Relaxed structures from a DFT study of interstitial As in Sb2Te3 (R-3m)

They can include metastable forms and reference structures, such as a clean host or a free molecule. Learned potentials proposed many of the starting structures, and made any amorphous part.

A periodic cell (AsSb20Te30, charge +1), relaxed in r2SCAN+rVV10 with forces of up to 0.11 eV/Å left:
51
Lattice="10.7161 -3.7122 0 -4.2864 2.4748 -10.3073 0 14.8487 0" pbc="T T T"
Te 6.393 6.23 -10.276
Te 0.013 9.899 -10.304
Sb 2.232 0.978 -8.591
Sb 4.319 12.178 -8.5
Sb 6.456 1.214 -8.385
Sb -0.074 5.029 -8.41
Sb 4.299 4.96 -8.359
Sb 2.176 8.61 -8.389
Sb 0.011 12.242 -8.415
Sb -2.193 16.127 -8.414
Sb -2.195 8.687 -8.345
Sb 6.454 8.665 -8.335
Te 4.326 -0.246 -6.819
Te -2.174 3.741 -6.682
Te -0.062 7.486 -6.697
Te 4.316 7.452 -6.665
Te 2.132 11.101 -6.713
Te -0.013 14.868 -6.693
Te 6.4 3.696 -6.645
Te -2.134 11.192 -6.609
Te 6.389 11.163 -6.65
Te 2.019 4.393 -6.354
As 2.108 1.774 -6.008
Te 8.607 9.829 -3.855
Te 6.467 6.055 -3.848
Te 6.446 -1.26 -3.742
Te 8.623 2.367 -3.73
Te 4.261 2.505 -3.686
Te 0.05 9.848 -3.727
Te 4.271 9.884 -3.743
Te 2.159 13.619 -3.694
Te 0.046 2.545 -3.609
Te 2.168 6.316 -3.574
Sb 6.438 8.626 -2.164
Sb 8.529 -2.554 -2.097
Sb 8.548 4.906 -2.105
Sb 0.007 12.332 -2.059
Sb 6.45 1.192 -1.975
Sb 4.326 4.973 -2.026
Sb 4.278 12.363 -2.037
Sb 2.134 1.255 -1.936
Sb -0.033 5.014 -1.918
Sb 2.145 8.723 -1.931
Te 6.464 10.95 -0.229
Te 8.562 -0.006 -0.05
Te 8.576 7.295 -0.121
Te 4.332 -0.023 -0.003
Te 2.143 3.749 -0.013
Te 6.443 3.666 -0.046
Te 2.138 11.212 -0.029
Te -0.009 14.841 -0.047

A periodic cell (AsSb20Te30, atomic moments summing to 0.5 μB), relaxed in r2SCAN+rVV10:
51
Lattice="10.7161 -3.7122 0 -4.2864 2.4748 -10.3073 0 14.8487 0" pbc="T T T"
Te 6.411 6.25 -10.301
Sb 4.333 12.202 -8.475
Sb 2.193 0.962 -8.408
Sb 6.448 1.208 -8.418
Sb -0.086 5.013 -8.436
Sb 4.34 4.993 -8.399
Sb 2.16 8.631 -8.376
Sb -2.196 8.679 -8.369
Sb 6.456 8.691 -8.364
Sb -0.039 12.245 -8.404
Sb -2.152 16.099 -8.425
Te 4.338 -0.255 -6.811
Te -2.138 3.719 -6.689
Te 6.404 3.698 -6.656
Te -0.072 7.487 -6.704
Te 4.332 7.491 -6.679
Te 2.11 11.123 -6.699
Te -0.033 14.718 -6.749
Te -2.168 11.17 -6.633
Te 6.413 11.171 -6.645
Te 2.081 4.496 -6.429
As 2.105 2.007 -5.922
Te 6.445 6.078 -3.831
Te 0.05 9.816 -3.758
Te 8.592 9.842 -3.818
Te 4.281 9.88 -3.75
Te 6.454 -1.248 -3.718
Te 4.313 2.415 -3.694
Te 8.605 2.364 -3.735
Te 2.148 13.623 -3.717
Te 0.013 2.523 -3.607
Te 2.17 6.284 -3.566
Sb 8.523 -2.535 -2.054
Sb 8.546 4.919 -2.122
Sb 6.429 8.645 -2.108
Sb -0.003 12.319 -2.077
Sb 4.284 12.368 -2.053
Sb 6.462 1.243 -1.965
Sb 4.319 4.959 -2.029
Sb 2.159 1.225 -1.943
Sb -0.067 4.96 -1.887
Sb 2.158 8.687 -1.948
Te 6.442 10.982 -0.185
Te 8.578 7.309 -0.148
Te 4.3 7.351 -0.053
Te -0.006 14.815 -0.056
Te 4.336 -0.027 -0.01
Te 8.57 -0.016 -0.002
Te 2.12 3.725 -0.032
Te 6.451 3.686 -0.043
Te 2.139 11.203 -0.041

A periodic cell (AsSb20Te30, charge +3), relaxed in r2SCAN+rVV10:
51
Lattice="10.7161 -3.7122 0 -4.2864 2.4748 -10.3073 0 14.8487 0" pbc="T T T"
Te 0.032 2.534 -10.299
Te -4.262 17.283 -10.298
Te -0.065 9.881 -10.227
Te 2.139 13.685 -10.177
Sb 6.491 8.614 -8.656
Sb 4.278 4.835 -8.357
Sb -2.201 8.495 -8.376
Sb 2.067 8.712 -8.382
Sb -2.059 16.137 -8.419
Sb 6.402 1.133 -8.286
Sb 0.011 4.989 -8.274
Sb 4.245 12.373 -8.328
Sb 0.06 12.477 -8.278
Sb 2.149 1.285 -8.178
Te 4.4 7.404 -6.752
Te 6.478 11.064 -6.782
Te 6.369 3.663 -6.65
Te -2.252 11.082 -6.736
Te 4.266 -0.009 -6.559
Te -2.149 3.703 -6.619
Te -0.056 7.481 -6.623
Te 2.11 11.159 -6.613
Te -0.02 14.898 -6.563
Te 2.126 3.789 -6.537
As 6.45 8.648 -5.161
Te 0.022 2.399 -3.776
Te 8.592 2.479 -3.751
Te 6.491 -1.191 -3.662
Te 4.294 2.482 -3.689
Te 2.164 6.142 -3.748
Te 0.033 9.878 -3.7
Te 2.199 13.552 -3.69
Te 8.461 9.917 -3.558
Te 4.393 9.956 -3.574
Te 6.387 6.255 -3.524
Sb -0.006 4.906 -2.133
Sb 8.587 -2.349 -1.955
Sb 2.137 1.189 -2.04
Sb 6.455 1.335 -2.02
Sb 8.619 4.946 -1.98
Sb 2.091 8.571 -2.038
Sb 4.199 4.899 -1.89
Sb 0.073 12.322 -1.93
Sb 4.342 12.527 -1.938
Sb 6.365 8.71 -1.66
Te 0.005 7.349 -0.132
Te 2.208 11.156 -0.081
Te 8.574 0 -0.003
Te 2.111 3.651 -0.007
Te 6.405 3.751 -0.013
Te 8.573 7.424 -0.002

A periodic cell (AsSb20Te30, charge +2, atomic moments summing to 0.6 μB), relaxed in r2SCAN+rVV10:
51
Lattice="10.7161 -3.7122 0 -4.2864 2.4748 -10.3073 0 14.8487 0" pbc="T T T"
Te 0.004 2.448 -10.303
Te -2.161 13.647 -10.262
Sb 2.203 1.042 -8.479
Sb -0.125 5.004 -8.476
Sb 6.411 1.153 -8.421
Sb 4.387 4.834 -8.379
Sb 2.127 8.589 -8.36
Sb 6.407 8.607 -8.381
Sb -2.133 8.701 -8.435
Sb 4.287 12.2 -8.409
Sb -0.025 12.352 -8.285
Sb -2.147 16.063 -8.283
Te 4.274 -0.2 -6.763
As 3.243 2.923 -6.682
Te -2.28 3.751 -6.677
Te 6.526 3.753 -6.696
Te 4.219 7.332 -6.696
Te -0.115 7.503 -6.707
Te 2.125 11.08 -6.656
Te -2.193 11.143 -6.642
Te 6.378 11.058 -6.637
Te 0.035 14.874 -6.624
Te 1.255 4.289 -5.963
Te 8.572 2.389 -3.765
Te 6.41 6.106 -3.813
Te 8.608 9.815 -3.758
Te 6.461 -1.321 -3.744
Te -0.033 2.316 -3.711
Te 4.276 2.449 -3.712
Te 0.043 9.859 -3.722
Te 4.293 9.887 -3.7
Te 2.189 13.556 -3.719
Te 2.183 6.338 -3.593
Sb 8.559 4.91 -2.122
Sb -0.02 4.953 -2.06
Sb 6.46 8.575 -2.107
Sb 8.562 -2.578 -2.005
Sb 2.152 1.169 -2.013
Sb 6.464 1.181 -2.001
Sb 4.326 4.951 -1.981
Sb 0.017 12.325 -2.022
Sb 4.322 12.352 -2.046
Sb 2.181 8.736 -1.887
Te 8.551 -0.085 -0.131
Te 2.091 3.727 -0.06
Te 8.558 7.319 -0.101
Te -0.035 7.419 -0.105
Te 6.419 10.972 -0.077
Te 6.435 3.653 -0.024
Te 4.314 7.458 -0.036
Te -0.009 14.796 -0.022

A periodic cell (AsSb20Te30, charge +3), relaxed in r2SCAN+rVV10:
51
Lattice="10.7161 -3.7122 0 -4.2864 2.4748 -10.3073 0 14.8487 0" pbc="T T T"
Te 4.317 2.413 -10.283
Te 2.15 6.148 -10.285
Te 6.405 6.11 -10.306
Te -2.108 6.226 -10.286
Te 2.157 13.588 -10.287
Te 0.012 2.529 -10.164
Te -2.201 13.574 -10.205
Sb 4.361 12.316 -8.617
Sb 6.501 1.258 -8.403
Sb 2.138 8.484 -8.374
Sb -0.086 12.438 -8.385
Sb 2.127 1.208 -8.299
Sb 4.272 4.835 -8.261
Sb 6.381 8.518 -8.329
Sb -2.078 16.165 -8.269
Sb 0.006 4.962 -8.151
Sb -2.136 8.698 -8.241
Te 4.335 -0.09 -6.758
Te 2.25 11.086 -6.739
Te 6.339 11.064 -6.71
Te 6.427 3.681 -6.596
Te 4.223 7.357 -6.632
Te -2.184 11.185 -6.602
Te -0.023 14.85 -6.596
Te -2.161 3.728 -6.544
Te 2.13 3.687 -6.537
Te -0.011 7.471 -6.53
As 4.152 12.271 -5.129
Te 8.601 2.375 -3.762
Te 0.067 2.4 -3.659
Te 2.157 6.175 -3.669
Te 6.456 6.168 -3.724
Te 0.022 9.825 -3.732
Te 8.616 9.858 -3.685
Te 4.344 2.49 -3.641
Te 2.259 13.644 -3.552
Te 6.329 -1.251 -3.546
Te 4.248 9.943 -3.512
Sb 8.572 4.877 -2.106
Sb 6.448 1.299 -1.974
Sb -0.003 4.899 -2.007
Sb 4.315 5.029 -2.003
Sb -0.055 12.257 -2.039
Sb 8.641 -2.516 -1.918
Sb 2.201 1.404 -1.877
Sb 2.054 8.59 -1.872
Sb 6.5 8.634 -1.948
Sb 4.244 12.414 -1.637
Te 0.069 -0.007 -0.051
Te 8.586 7.334 -0.12
Te 4.266 7.441 0.001

A periodic cell (AsSb20Te30, charge +1), relaxed in r2SCAN+rVV10 with forces of up to 0.10 eV/Å left:
51
Lattice="10.7161 -3.7122 0 -4.2864 2.4748 -10.3073 0 14.8487 0" pbc="T T T"
Te 2.145 6.114 -10.266
Te -2.133 6.2 -10.263
Sb -0.024 4.758 -8.478
Sb 4.22 4.949 -8.457
Sb 6.352 8.786 -8.463
Sb 2.135 1.173 -8.367
Sb 6.435 1.224 -8.356
Sb 4.202 12.385 -8.395
Sb -0.037 12.451 -8.412
Sb -2.216 16.05 -8.375
Sb 2.174 8.677 -8.332
Sb -2.245 8.906 -8.327
Te 4.242 -0.022 -6.66
Te 2.151 3.601 -6.722
Te -2.188 3.663 -6.686
Te 6.429 3.729 -6.669
Te 4.295 7.452 -6.718
Te 2.03 11.165 -6.663
Te 6.316 11.184 -6.668
Te -2.338 11.382 -6.71
Te -0.061 14.876 -6.667
Te 0.579 6.912 -6.427
As -1.511 8.253 -5.776
Te -0.064 9.828 -3.773
Te 4.253 9.847 -3.811
Te 8.561 9.904 -3.754
Te 6.396 -1.253 -3.741
Te 0.002 2.494 -3.689
Te 4.297 2.475 -3.676
Te 6.404 6.169 -3.689
Te 2.108 13.643 -3.731
Te 8.543 2.36 -3.6
Te 2.246 6.073 -3.604
Sb 8.528 -2.453 -2.054
Sb 4.233 12.313 -2.127
Sb -0.03 12.477 -2.05
Sb 2.137 1.303 -1.99
Sb 8.552 4.932 -1.966
Sb 2.181 8.626 -2.015
Sb 6.386 8.665 -2.048
Sb 6.36 1.178 -1.945
Sb -0.02 4.91 -1.926
Sb 4.309 4.957 -1.933
Te 4.222 -0.114 -0.058
Te 10.65 3.769 -0.06
Te 4.264 7.462 -0.054
Te 8.449 7.458 -0.075
Te 2.094 11.146 -0.077
Te 6.376 11.129 -0.079
Te 10.656 11.122 -0.051
Te 8.547 -0.041 -0.041

A periodic cell (AsSb20Te30, charge +1), relaxed in r2SCAN+rVV10:
51
Lattice="10.7161 -3.7122 0 -4.2864 2.4748 -10.3073 0 14.8487 0" pbc="T T T"
Te -2.145 13.666 -10.274
Sb 2.243 1.084 -8.53
Sb 6.408 1.147 -8.45
Sb 4.37 4.78 -8.393
Sb -0.153 5.014 -8.444
Sb 6.398 8.611 -8.374
Sb -2.138 8.726 -8.408
Sb 4.294 12.202 -8.421
Sb 2.147 8.607 -8.336
Sb -0.027 12.389 -8.271
Sb -2.154 16.062 -8.28
Te 4.266 -0.188 -6.797
As 3.252 2.9 -6.71
Te 6.52 3.724 -6.715
Te -2.289 3.753 -6.676
Te 4.23 7.351 -6.683
Te -0.114 7.503 -6.707
Te 2.119 11.123 -6.633
Te 6.367 11.082 -6.631
Te -2.198 11.175 -6.61
Te 0.038 14.925 -6.628
Te 1.251 4.249 -5.989
Te 6.455 -1.316 -3.757
Te 6.407 6.078 -3.823
Te 8.611 9.796 -3.793
Te -0.004 2.333 -3.725
Te 8.56 2.399 -3.741
Te 0.05 9.834 -3.722
Te 4.295 9.842 -3.728
Te 2.184 13.54 -3.738
Te 4.303 2.454 -3.594
Te 2.182 6.323 -3.577
Sb 8.554 4.908 -2.119
Sb -0.009 4.961 -2.073
Sb 6.442 8.576 -2.115
Sb 0.022 12.311 -2.051
Sb 4.325 12.318 -2.071
Sb 8.559 -2.587 -2.047
Sb 2.164 1.164 -1.981
Sb 6.424 1.192 -1.948
Sb 4.339 4.95 -1.934
Sb 2.173 8.709 -1.855
Te 8.569 -0.11 -0.124
Te 2.093 3.75 -0.054
Te 8.552 7.312 -0.088
Te -0.013 7.428 -0.108
Te 6.437 10.957 -0.139
Te 4.271 -0.02 -0.016
Te 6.427 3.66 -0.005
Te 4.316 7.474 -0.015
Te 10.682 11.07 -0.041

A periodic cell (AsSb20Te30, atomic moments summing to 0.6 μB), relaxed in r2SCAN+rVV10:
51
Lattice="10.7161 -3.7122 0 -4.2864 2.4748 -10.3073 0 14.8487 0" pbc="T T T"
Te 6.43 6.213 -10.266
Te 4.328 2.392 -10.237
Te -2.161 6.245 -10.192
Te -0.02 10.023 -10.188
Te 6.429 13.554 -10.222
Te -2.16 13.68 -10.231
Sb 4.238 12.293 -8.463
Sb 2.06 1.199 -8.377
Sb -0.023 4.961 -8.359
Sb 6.409 1.179 -8.274
Sb 4.256 4.968 -8.343
Sb -2.156 8.742 -8.278
Sb 2.092 8.682 -8.253
Sb 6.396 8.69 -8.234
Sb -0.044 12.397 -8.237
Sb -2.144 16.087 -8.227
Te 4.202 -0.186 -6.744
Te 2.095 3.688 -6.713
Te -2.159 3.747 -6.586
Te 6.413 3.794 -6.635
Te -0.044 7.444 -6.576
Te 4.232 7.446 -6.577
Te 2.101 11.158 -6.593
Te 6.357 11.174 -6.59
Te -2.202 11.199 -6.51
Te -0.013 14.912 -6.514
Te 5.183 1.822 -4.282
Te 6.387 6.061 -3.695
Te 8.588 9.821 -3.697
Te 0.029 9.885 -3.685
Te 4.29 9.871 -3.68
Te 6.523 -1.364 -3.584
Te -0.137 2.426 -3.593
Te 8.681 2.387 -3.608
As 3.187 3.216 -3.622
Te 2.166 13.657 -3.634
Te 2.113 6.322 -3.528
Sb 2.029 1.389 -1.951
Sb 8.543 4.937 -2.008
Sb 6.418 8.589 -2.024
Sb 0.005 12.378 -1.963
Sb 4.243 12.387 -1.961
Sb 8.543 -2.595 -1.895
Sb 2.117 8.776 -1.905
Sb 6.565 1.122 -1.841
Sb -0.005 4.997 -1.847
Sb 4.17 5.039 -1.828
Te 4.26 0.008 -0.001
Te 6.402 3.695 -0.001
Te 8.557 7.328 -0.043
Te 6.367 11.046 -0.004

A periodic cell (AsSb20Te30, atomic moments summing to 0.5 μB), relaxed in r2SCAN+rVV10:
51
Lattice="10.7161 -3.7122 0 -4.2864 2.4748 -10.3073 0 14.8487 0" pbc="T T T"
Te 4.301 2.525 -10.27
Te 6.424 6.237 -10.289
Te 2.136 13.703 -10.275
Sb 6.492 1.104 -8.525
Sb -0.028 4.963 -8.42
Sb -2.005 8.721 -8.382
Sb 6.454 8.722 -8.364
Sb 2.168 8.809 -8.409
Sb -2.117 16.037 -8.367
Sb 2.161 1.271 -8.323
Sb 0.004 12.444 -8.346
Sb 4.28 12.436 -8.303
Sb 4.186 5.107 -8.235
Te -2.124 3.632 -6.736
Te 2.023 3.827 -6.664
Te 0.101 7.522 -6.695
Te 4.175 7.626 -6.675
Te 4.305 0.104 -6.641
Te -2.169 11.179 -6.646
Te 2.113 11.247 -6.618
Te 6.41 11.201 -6.62
Te -0.029 14.909 -6.604
Te 7.201 3.211 -6.511
As 5.144 4.477 -5.791
Te 0.009 9.876 -3.767
Te 2.178 13.618 -3.754
Te 6.457 -1.191 -3.685
Te 0.023 2.517 -3.676
Te 4.317 2.457 -3.651
Te 2.137 6.189 -3.668
Te 4.325 9.912 -3.704
Te 8.602 9.936 -3.72
Te 6.455 6.297 -3.643
Te 8.666 2.474 -3.535
Sb 0.028 12.355 -2.095
Sb 8.597 -2.401 -2.009
Sb 2.135 1.222 -1.984
Sb 4.328 4.993 -1.956
Sb 2.138 8.672 -2.02
Sb 6.491 8.773 -1.962
Sb 4.293 12.401 -2.035
Sb 6.452 1.259 -1.907
Sb 0.047 4.981 -1.88
Sb 8.625 4.999 -1.936
Te 2.137 11.131 -0.051
Te 0 14.779 -0.082
Te 4.274 0.014 -0.018
Te 2.163 3.707 -0.04
Te 6.4 3.811 -0.027
Te 4.275 7.525 -0.047
Te 8.608 7.523 -0.01

A periodic cell (AsSb20Te30, charge +1), relaxed in r2SCAN+rVV10:
51
Lattice="10.7161 -3.7122 0 -4.2864 2.4748 -10.3073 0 14.8487 0" pbc="T T T"
Te 4.288 2.537 -10.282
Te 6.422 6.238 -10.294
Te 2.141 13.689 -10.292
Sb 6.481 1.084 -8.515
Sb -0.013 4.974 -8.447
Sb -2.008 8.734 -8.388
Sb 6.446 8.733 -8.363
Sb 2.154 8.786 -8.409
Sb -0.003 12.433 -8.361
Sb -2.115 16.041 -8.367
Sb 2.157 1.289 -8.309
Sb 4.268 12.401 -8.303
Sb 4.2 5.106 -8.209
Te 4.308 0.064 -6.659
Te -2.127 3.652 -6.739
Te 0.083 7.511 -6.7
Te -2.18 11.191 -6.656
Te 2.033 3.817 -6.644
Te 4.176 7.64 -6.646
Te 2.098 11.232 -6.622
Te 6.412 11.194 -6.63
Te -0.025 14.89 -6.621
Te 7.172 3.22 -6.477
As 5.148 4.513 -5.683
Te 0.013 9.87 -3.771
Te 6.472 -1.19 -3.692
Te 0.022 2.516 -3.69
Te 4.303 2.46 -3.681
Te 2.149 6.202 -3.654
Te 6.439 6.267 -3.664
Te 4.325 9.936 -3.709
Te 8.604 9.946 -3.715
Te 2.176 13.632 -3.74
Te 8.696 2.459 -3.556
Sb 0.025 12.333 -2.099
Sb 8.609 -2.39 -2.01
Sb 2.108 1.232 -1.982
Sb 2.145 8.688 -2.021
Sb 6.486 8.817 -1.98
Sb 4.297 12.422 -2.027
Sb 6.482 1.244 -1.938
Sb 0.049 4.991 -1.885
Sb 4.32 4.99 -1.95
Sb 8.643 4.981 -1.932
Te 0.003 14.782 -0.077
Te 4.278 0.021 -0.026
Te 2.168 3.704 -0.017
Te 6.433 3.792 -0.013
Te 4.272 7.511 -0.047
Te 8.595 7.511 -0.032
Te 2.135 11.15 -0.046

A periodic cell (AsSb20Te30, charge -1), relaxed in r2SCAN+rVV10:
51
Lattice="10.7161 -3.7122 0 -4.2864 2.4748 -10.3073 0 14.8487 0" pbc="T T T"
Te -0.021 2.39 -10.29
Te 6.428 6.292 -10.293
Te 4.233 9.914 -10.306
Te 2.051 13.611 -10.291
Te 4.327 2.588 -10.222
Sb 0.007 4.865 -8.354
Sb 2.078 8.65 -8.373
Sb 6.316 8.661 -8.398
Sb -0.16 12.193 -8.393
Sb 4.153 12.401 -8.392
Sb -2.298 15.905 -8.369
Sb 6.503 1.167 -8.297
Sb 2.243 1.264 -8.344
Sb 4.308 5.025 -8.269
Sb -2.206 8.522 -8.309
Te 4.361 0.015 -6.659
Te -2.12 3.61 -6.65
Te 2.224 3.796 -6.655
Te -2.232 10.96 -6.706
Te 2.027 11.18 -6.662
Te 6.239 11.215 -6.684
As -1.216 14.039 -6.711
Te 6.414 3.718 -6.557
Te -0.051 7.396 -6.632
Te 4.217 7.54 -6.577
Te 0.732 0.618 -5.976
Te 6.433 6.143 -3.764
Te 4.294 2.358 -3.726
Te 2.13 6.119 -3.724
Te -0.034 9.891 -3.726
Te 4.278 9.865 -3.736
Te 2.181 13.532 -3.651
Te 6.396 -1.291 -3.642
Te 8.579 2.41 -3.635
Te 8.546 9.99 -3.566
Te -0.027 2.637 -3.495
Sb 2.085 8.615 -2.075
Sb 6.362 1.168 -1.968
Sb 4.267 4.928 -2.032
Sb 8.538 4.923 -2.008
Sb 6.347 8.632 -2.02
Sb 4.245 12.319 -1.954
Sb -0.02 12.378 -1.979
Sb 2.155 1.234 -1.943
Sb -0.064 4.978 -1.855
Sb 8.508 -2.446 -1.788
Te 4.252 7.303 -0.14
Te 2.085 11.066 -0.097
Te 2.19 3.638 -0.032
Te 6.431 3.701 -0.001
Te 10.646 11.149 -0.018

A periodic cell (AsSb38Te57, charge +1), relaxed in r2SCAN+rVV10:
96
Lattice="-4.2864 9.8991 -10.3073 -15.0026 3.7122 0 -4.2864 12.3739 10.3073" pbc="T T T"
Sb -12.758 12.41 -8.5
Sb -8.53 12.393 -8.321
Sb -17.271 12.503 -8.094
Te -4.437 7.444 -6.691
Te -6.438 11.128 -6.662
Te -10.673 11.153 -6.718
Te -12.873 14.768 -6.666
Te -17.25 15.047 -6.662
Te -8.539 14.829 -6.615
Te -14.201 10.7 -6.48
As -16.251 11.895 -5.577
Te -10.704 6.224 -3.611
Te -6.466 6.209 -3.637
Te -17.188 9.873 -3.626
Te -8.57 9.899 -3.615
Te -4.25 9.853 -3.645
Te -14.987 13.582 -3.643
Te -10.687 13.59 -3.614
Te -6.397 13.616 -3.636
Te -17.128 17.326 -3.63
Te -12.846 17.324 -3.644
Te -8.557 17.335 -3.62
Te -12.751 9.867 -3.48
Sb -4.317 4.907 -1.962
Sb -12.822 4.964 -1.983
Sb -6.403 8.652 -1.985
Sb -8.492 12.38 -1.982
Sb -19.253 16.037 -1.997
Sb -10.671 16.093 -1.952
Sb -14.952 16.185 -1.951
Sb -17.125 19.826 -1.975
Sb -12.812 19.833 -1.968
Sb -8.597 4.963 -1.907
Sb -14.957 8.639 -1.891
Sb -17.114 12.334 -1.889
Sb -12.74 12.361 -1.856
Sb -6.399 16.147 -1.914
Sb -8.536 19.827 -1.935
Sb -10.653 8.663 -1.84
Te -17.141 22.264 -0.05
Te -0.012 0.025 0.012
Te -10.736 3.714 0.004
Te -6.401 3.726 -0.012
Te -2.174 3.739 -0.027
Te -12.852 7.428 0.023
Te -4.299 7.395 0.025
Te -14.98 11.124 0.041
Te -6.414 11.129 0.03
Te -10.69 11.157 0.04
Te -17.118 14.795 -0.004
Te -12.838 14.86 0.048
Te -8.56 14.851 0.021
Te -19.273 18.51 -0.011
Te -14.991 18.546 -0.035
Te -10.719 18.562 -0.008
Te -21.409 22.313 0.035
Te -12.889 22.296 -0.044
Te -8.515 7.407 0.084
Sb -19.296 20.875 1.84
Sb -15.08 6.249 1.943
Sb -10.668 6.186 1.948
Sb -4.263 9.877 1.937
Sb -8.556 17.306 1.9
Sb -10.785 21.062 1.877
Sb -6.411 6.168 2.013
Sb -17.151 9.909 1.979
Sb -12.836 9.892 2.004
Sb -14.979 13.585 1.991
Sb -10.721 13.641 2.01
Sb -6.432 13.565 1.976
Sb -17.129 17.234 1.963
Sb -12.846 17.309 1.983
Sb -14.988 21.026 1.951
Sb -8.534 9.879 2.053
Te -6.407 16.098 3.619
Te -17.128 19.69 3.573
Te -12.869 19.811 3.632
Te -10.688 8.644 3.686
Te -6.398 8.65 3.69
Te -15.011 8.677 3.66
Te -17.141 12.361 3.664
Te -12.833 12.376 3.692
Te -8.547 12.386 3.69
Te -19.266 16.061 3.652
Te -14.985 16.069 3.67
Te -10.691 16.121 3.657
Te -10.71 11.14 6.641
Te -12.876 14.896 6.644
Te -8.584 14.857 6.633
Te -15.006 11.146 6.661
Te -6.396 11.144 6.663
Te -17.153 14.863 6.657
Te -19.276 18.594 6.674
Sb -14.972 13.637 8.326
Sb -10.716 13.626 8.276
Sb -6.384 13.62 8.349

A periodic cell (AsSb38Te57, atomic moments summing to 0.5 μB), relaxed in r2SCAN+rVV10:
96
Lattice="-4.2864 9.8991 -10.3073 -15.0026 3.7122 0 -4.2864 12.3739 10.3073" pbc="T T T"
Sb -12.929 12.45 -8.37
Sb -17.108 12.392 -8.335
Sb -8.563 12.378 -8.345
Te -4.211 7.456 -6.701
Te -6.435 11.094 -6.656
Te -15.006 11.152 -6.653
Te -10.824 11.281 -6.697
Te -17.109 14.849 -6.618
Te -8.553 14.847 -6.635
Te -12.871 14.88 -6.641
As -9.852 8.189 -5.77
Te -10.748 6.173 -3.667
Te -12.843 9.87 -3.653
Te -8.592 17.336 -3.68
Te -17.152 9.91 -3.618
Te -8.516 9.926 -3.576
Te -4.279 9.904 -3.615
Te -14.998 13.63 -3.643
Te -10.699 13.608 -3.642
Te -6.426 13.626 -3.638
Te -12.872 17.344 -3.644
Te -17.146 17.353 -3.632
Te -6.335 6.176 -3.479
Sb -12.873 4.938 -1.976
Sb -14.99 8.666 -1.965
Sb -17.106 12.396 -1.964
Sb -12.841 12.354 -2.003
Sb -19.267 16.116 -1.957
Sb -10.705 16.107 -1.981
Sb -6.416 16.129 -1.977
Sb -8.563 19.825 -2.027
Sb -8.558 4.945 -1.919
Sb -4.231 4.957 -1.854
Sb -10.694 8.641 -1.93
Sb -6.368 8.696 -1.862
Sb -8.537 12.411 -1.927
Sb -14.99 16.14 -1.937
Sb -17.127 19.839 -1.943
Sb -12.842 19.824 -1.949
Te -14.965 3.741 -0.013
Te -6.431 3.729 0.026
Te -10.743 3.759 -0.03
Te -12.868 7.417 0.012
Te -8.562 7.424 0.028
Te -14.992 11.144 0.017
Te -10.713 11.095 -0.024
Te -6.41 11.17 0.045
Te -12.859 14.797 -0.039
Te -17.141 14.861 0.018
Te -8.568 14.869 0
Te -19.309 18.584 -0.008
Te -15.001 18.596 0.03
Te -10.705 18.559 -0.038
Te -21.474 22.317 -0.048
Te -17.214 22.333 -0.03
Te -12.88 22.266 0.038
Te -2.091 3.7 0.074
Te -4.247 7.445 0.062
Sb -12.838 17.188 1.847
Sb -10.703 13.538 1.931
Sb -17.159 17.318 1.937
Sb -8.563 17.299 1.93
Sb -19.383 21.07 1.915
Sb -10.578 21.075 1.86
Sb -14.987 6.183 2.015
Sb -10.732 6.212 1.978
Sb -6.423 6.192 2.002
Sb -17.13 9.894 2.001
Sb -12.867 9.889 1.961
Sb -8.574 9.892 1.974
Sb -4.278 9.918 2.007
Sb -15.008 13.6 1.978
Sb -6.434 13.617 1.979
Sb -15.152 21.118 2.093
Te -12.841 12.366 3.649
Te -10.691 15.97 3.569
Te -14.986 16.111 3.631
Te -17.316 19.828 3.602
Te -14.974 8.66 3.689
Te -10.712 8.673 3.662
Te -6.424 8.683 3.673
Te -17.125 12.388 3.682
Te -8.577 12.374 3.651
Te -19.289 16.118 3.665
Te -6.448 16.108 3.65
Te -12.051 19.331 3.82
Te -6.465 11.179 6.649
Te -17.173 14.878 6.618
Te -14.996 11.158 6.658
Te -10.716 11.163 6.679
Te -12.841 14.878 6.668
Te -8.572 14.887 6.706
Te -19.329 18.585 6.671
Sb -14.974 13.636 8.326
Sb -10.697 13.624 8.372
Sb -6.451 13.623 8.374
